First-principles data

According to PBE, the rhombohedral NbScC2 (11-20) surface (space group R-3m, no. 166) (4.8 Å film) has a surface energy of 3.11 J/m².
At the PBE level, the trigonal IrRu (10-10) surface (space group P-3m1, no. 164) (7.0 Å film) (remark: doubtful: it includes the strain energy of another functional's geometry) shows a surface energy of 3.02 J/m².
At the PBE level, S substituting for N (next to 6 Nb) in TaNb4CN4 (space group P-6m2) (1 in 16) shows a lattice constant a of 2.995 Å, a lattice constant c of 14.53 Å, a mean distance from the doped site to its 6 nearest neighbours of 2.361 Å and a change in volume per atom of 2.155 %.
At the PBE level, a 2D sheet of Ga2AlSe2S shows an energy of formation of -0.67 eV per atom.
According to PET-OMat-S (machine-learned potential), orthorhombic NbTaV2O8 (space group Imm2, no. 44) has a transverse speed of sound in a polycrystal of 3.717 km/s and an elastic Debye temperature of 547.5 K.
At the PBE level, S_N (next to 3 Ge) in hexagonal ordered Ge1.5Si1.5N4 (space group P-6, no. 174) (1 in 16) shows a calculated widest gap near the Fermi level of 2.058 eV and a calculated gap between filled and empty levels of 0.000 eV.
At the PBEsol level, Zn_Si (next to 2 Co, 3 Ni, 1 Pt and 2 Si) in monoclinic Ni2PtCoSi4 (space group P2_1/m, no. 11) (12.5% Zn) shows a density of states within about 0.4 eV of the Fermi level of 0.325 states/eV per atom.
At the PET-MAD-S 1.6 (machine-learned potential) level, orthorhombic AlB2N2P (space group Imm2, no. 44) (remark: without LO-TO splitting) shows a top optical phonon of 1291 cm⁻¹.
At the r2SCAN level, the body-centered cubic K (111) surface (21.4 Å film) (remark: doubtful: it includes the strain energy of another functional's geometry) shows a surface energy of 0.15 J/m². Experiment gives K (bcc, Im-3m) a mean surface energy of 0.149 J/m².
At the PBE+D3 level, the (001) surface of GaAlS3 (space group C2/m) (6.8 Å film) shows an ionization potential of 6.65 eV.
At the PBEsol level, hexagonal AlGaTi4C2 (space group P-6m2, no. 187) shows a density of states within about 0.4 eV of the Fermi level of 0.385 states/eV per atom.
At the PBEsol level, a neutral O vacancy (next to 1 Mo) in WMoO6 (space group P4mm) (32-atom cell) shows a calculated widest gap near the Fermi level of 0.350 eV and a calculated gap between filled and empty levels of 0.000 eV.
According to PBE, orthorhombic TiTaSi2 (space group Pmmm, no. 47) has a density of 7.741 g/cm³, a mean distance to the nearest neighbour of 2.598 Å, a mean distance from Ti to its 12 nearest neighbours of 2.811 Å and a mean distance from Ta to its 12 nearest neighbours of 2.811 Å.
At the PW91 level, trigonal ordered In0.5Al0.5N (space group P3m1, no. 156) (under +1.6% of biaxial strain in the (0001) plane (on the ordered crystal's own axes)) shows a calculated widest gap near the Fermi level of 1.160 eV and a calculated gap between filled and empty levels of 1.160 eV. When In0.5Al0.5N (alloy, wurtzite, P63mc) is measured, the optical gap is 2.56 eV (film, sputtered on sapphire, degenerate n-type 10^20-10^21 cm-3, Burstein-Moss shifted).
At the PET-OMat-S (machine-learned potential) level, 3C-GeC shows a shear modulus (Hill average) of 142.1 GPa, a Young's modulus (Hill average) of 330.2 GPa, an energy of mixing from Ge and C in the Fd-3m structure of 366.2 meV/atom, a Poisson's ratio (Hill average) of 0.162, a longitudinal speed of sound in a polycrystal of 7.817 km/s and a transverse speed of sound in a polycrystal of 4.964 km/s.
At the PBE level, Si_i⁰ in monoclinic ordered Ge0.5Si2.5N4 (space group Pm, no. 6) (28-atom cell) shows a largest shift of a host atom of 1.094 Å.
According to r2SCAN+SOC, the tetragonal Pt2ThSi2 (100) surface (space group P4/nmm, no. 129) (6.4 Å film) (remark: doubtful: it includes the strain energy of another functional's geometry) has a surface energy of 1.58 J/m².
At the r2SCAN level, the monoclinic Al2Se3 (010) surface (space group Cc, no. 9) (6.7 Å film) shows a mean distance to the nearest neighbour of 2.386 Å, a distance between the film's outermost nuclei of 4.134 Å and a shortest distance between two atoms of 2.359 Å.
According to PBE, the rutile-type PdF2 (001) surface (space group P4_2/mnm, no. 136) (8.7 Å film) has a work function of 5.53 eV.
At the RPBE level, S_C in rhombohedral TaTiCN (space group R3m, no. 160) (1 in 7) (remark: doubtful: it includes the strain energy of another functional's geometry) shows a substitution energy of 1.72 eV.
According to PET-OMat-S (machine-learned potential), the orthorhombic AlGa2Sb3 (010) surface (space group Imm2, no. 44) (6.5 Å film) has a surface energy of 0.46 J/m².
At the PBEsol level, the (001) surface of B20 RuGe (space group P213) (9.7 Å film) shows a surface energy of 1.91 J/m².
According to r2SCAN, hexagonal ordered Hg0.5Zn0.5S (space group P6_3mc, no. 186) has a volume of 22.6 Å³ per atom.
According to PBEsol, tetragonal AlInTi6C2 (space group P4/mmm, no. 123) has a lattice constant a of 4.170 Å and a lattice constant c of 8.332 Å.
According to SCAN, the hexagonal close-packed Pb (0001) surface (14.9 Å film) has a work function of 3.90 eV. Experiment gives Pb (Fm-3m) a work function of 4.25 eV.
According to PBEsol, RbZnCl3 (space group P63/mmc) (remark: doubtful) has a hole mass (harmonic mean over directions) of 1.187 m_e.
According to PBEsol, a neutral Ge vacancy (site 2 of 2) in Ge2Si3 (space group R-3m) (30-atom cell, Si-rich) has a defect formation energy of 3.00 eV.
According to HSEsol, the (100) surface of Pb4SnS5 (space group I4/mmm) (8.5 Å film) has a calculated smallest direct gap of 1.735 eV.
According to PBE, V_C⁰ in rhombohedral Zr3CN (space group R32, no. 155) (30-atom cell, from the pure elements) (remark: doubtful: it includes the strain energy of another functional's geometry) has a defect formation energy of 1.54 eV.
At the PBE level, the (001) surface of W2MoSi6 (space group C222) (13.2 Å film) (remark: doubtful: it includes the strain energy of another functional's geometry) shows a surface energy of 1.99 J/m².
According to WC, the (10-10) surface of wurtzite BP (space group P63mc) (13.8 Å film) has an electron affinity of 4.27 eV.
At the PBE+D3(BJ) level, a neutral S vacancy in WMoS2Se2 (space group P-6m2) (24-atom cell, from the pure elements) shows a defect formation energy of 3.71 eV.